AlBNAs (space group Amm2)
functional: AK13
electron band mass: 0.68 m0

ordered Cd<sub>0.5</sub>Hg<sub>0.5</sub>Se (space group P-4m2)
functional: PET-MAD-S 1.6 (machine-learned potential)
Tr(κ<sub>L</sub>)/3 at 300 K: 0.720 W/m-K
lattice thermal conductivity κ<sub>⊥</sub> (normal to c) at 300 K: 0.777 W/m-K
κ<sub>L</sub> along the c axis at 300 K: 0.606 W/m-K
directionally averaged lattice thermal conductivity at 300 K without isotope scattering: 0.723 W/m-K

ordered Sc<sub>0.25</sub>In<sub>0.25</sub>Al<sub>0.5</sub>N (space group P2/m)
functional: GGA-PBEsol
remark: doubtful
harmonic average of the effective mass of holes over crystal directions: 0.557 m0

Ti2NbCu3 (space group P-6m2)
functional: MACE-MPA-0 (machine-learned potential)
ΔH<sub>f</sub>: 0.2 eV atom⁻¹

TiNb2Sn (space group Ama2)
functional: GGA-PBEsol
ΔH<sub>f</sub>: -0.3 eV atom⁻¹

Nb<sub>2</sub>TiSi<sub>2</sub>C<sub>5</sub> (space group P3m1)
functional: DFT-LDA
ΔH<sub>f</sub>: 0.0 eV atom⁻¹

orthorhombic Cd1 Pb3 S1 Se2 Te1 (space group Amm2)
functional: r2SCAN meta-GGA
cell volume per atom: 30 A^3/atom

SnZrHf<sub>2</sub>Se<sub>8</sub> (space group P3m1), [11-20], [0001] shear strain component = +3.6%
functional: M08-SO
calculated lowest direct bandgap: 3.653 eV

ordered CdS<sub>0.2</sub>Te<sub>0.8</sub> (space group I-4)
functional: r2SCAN+SOC
calculated energy band gap: 0.9 eV

1T-palladium diselenide (space group P-3m1)
functional: HSE06+D3(BJ)
cell volume per atom: 19 A^3/atom
experiment: PdSe2 (Pbca): volume = 21.20 Å³/atom (diffraction)

Pt<sub>2</sub>FeNb (space group P4/mmm)
functional: MS-B86bl
ΔH<sub>f</sub>: -0.5 eV atom⁻¹

Ba2PdGe (space group R3m)
functional: GGA-PBEsol
DOS within ~0.2 eV of E<sub>F</sub>: 0.600 states/eV per atom
avg. Fermi velocity v<sub>F</sub>: 3.297 10⁵ m/s
G<sub>VRH</sub>: 5.87 GPa
Young's modulus (Voigt–Reuss–Hill average): 15.70 GPa
elastic modulus C<sub>11</sub>: 48.55 GPa
elastic modulus C<sub>12</sub>: 22.83 GPa

Ag<sub>2</sub>CuC<sub>3</sub>N<sub>3</sub>S<sub>3</sub> (space group Cm), biaxially strained by +3.6% in the (001) plane, cell otherwise fixed
functional: BEEF-vdW
total energy per atom referenced to zero strain: 6.288 meV/atom
mean in-plane stress (negative in compression): 1.280 GPa

GaAuZr (space group P6<sub>3</sub>mc)
functional: HSE06 hybrid DFT
calculated energy band gap: 0.0 eV

wurtzite indium monoantimonide, (0001) biaxial strain, ε = -3%
functional: PET-OMAD-S (machine-learned potential)
min. optical phonon freq. at Γ (imag. as negative): 29.75 cm⁻¹
Tr(κ<sub>L</sub>)/3 at 300 K: 7.505 W/m-K
lattice thermal conductivity κ<sub>⊥</sub> (normal to c) at 300 K: 6.702 W/m-K
κ<sub>L</sub> along the c axis at 300 K: 9.110 W/m-K
directionally averaged lattice thermal conductivity at 300 K without isotope scattering: 7.531 W/m-K
experiment: unstrained InSb (F-43m): thermal conductivity = 16 W/(m K) (300 K, lattice part), thermal conductivity = 0.18 W/(cm K) (300 K); unstrained InSb (zincblende, F-43m): thermal conductivity = 18 W/(m K) (298 K)

Al<sub>2</sub>CuPt<sub>3</sub> (space group P3m1), (0001) biaxial strain, ε = +3.6%
functional: PET-MAD-S 1.6 (machine-learned potential)
total energy per atom referenced to zero strain: 30.27 meV/atom
mean in-plane stress (negative in compression): 8.187 GPa

SnGeSi (space group P-3m1)
functional: WC
DOS within ~0.2 eV of E<sub>F</sub>: 0.050 states/eV per atom

Ca2IrCuC (space group P4/mmm)
functional: HSE06 hybrid DFT
remark: without LO-TO splitting
top zone-centre optical mode: 808 cm⁻¹

InAlTe2 (space group Cc)
functional: PET-OMAD-S (machine-learned potential)
G<sub>VRH</sub>: 14.20 GPa
Young's modulus (Voigt–Reuss–Hill average): 34.73 GPa
ν (Hill average): 0.223
v<sub>L</sub> (polycrystal): 2.682 km/s
polycrystalline transverse sound velocity: 1.600 km/s
elastic Debye temperature θ<sub>D</sub>: 170.2 K

W<sub>2</sub>CSe<sub>2</sub> (space group R-3m)
functional: r2SCAN+D3(BJ)+SOC
cell volume per atom: 17 A^3/atom

RbPBr<sub>6</sub> (space group C2/m), (001) biaxial strain, ε = -1.5%
functional: r2SCAN meta-GGA
calculated lowest direct bandgap: 0.809 eV

Ba2LaBiO6 (space group Fm-3m)
functional: HSE06 hybrid DFT
ΔH<sub>f</sub>: -2.4 eV atom⁻¹

In<sub>2</sub>AuPd (space group P4/mmm), external pressure of 15 GPa
functional: GGA-PBEsol
min. optical phonon freq. at Γ (imag. as negative): 84.25 cm⁻¹

Ti<sub>3</sub>S<sub>2</sub>Se<sub>4</sub> (space group P3m1), (0001) biaxial strain, ε = +1%
functional: rVV10
cell volume per atom: 22 A^3/atom

Ga3AlAs2Bi2 (space group P3m1)
functional: PET-OMat-S (machine-learned potential)
elastic modulus C<sub>44</sub>: 21.42 GPa
ν (Hill average): 0.279
v<sub>L</sub> (polycrystal): 3.584 km/s
polycrystalline transverse sound velocity: 1.986 km/s
elastic Debye temperature θ<sub>D</sub>: 215.7 K

Sn3Ge3Se2Te4 (space group Cm)
functional: DFT-LDA
remark: doubtful: the cell's symmetry or starting geometry may have kept it from a lower structure
calculated lowest direct bandgap: 0.391 eV

InB<sub>3</sub>N<sub>4</sub> (space group P-43m), (111) biaxial strain, ε = +2%
functional: DFT-LDA
calculated energy band gap: 3.2 eV

Ga<sub>3</sub>Ca<sub>2</sub>Sr (space group P4/mmm)
functional: PET-OMAD-S (machine-learned potential)
cell volume per atom: 25 A^3/atom

BiSbSSe<sub>2</sub> (space group C2/m)
functional: rVV10
ΔH<sub>f</sub>: -0.3 eV atom⁻¹

Au<sub>3</sub>PdHf<sub>2</sub> (space group P4mm)
functional: DFT-LDA
remark: doubtful: it includes the strain energy of another functional's geometry
ΔH<sub>f</sub>: -0.7 eV atom⁻¹

ordered Mg<sub>0.5</sub>Zn<sub>0.5</sub>O (space group Pmmn), (100) biaxial strain, ε = -1.5%
functional: r2SCAN meta-GGA
total energy per atom referenced to zero strain: 5.161 meV/atom
mean in-plane stress (negative in compression): -5.749 GPa

Ba2SrCaC4O12 (space group Pm)
functional: mBEEF
cell volume per atom: 14 A^3/atom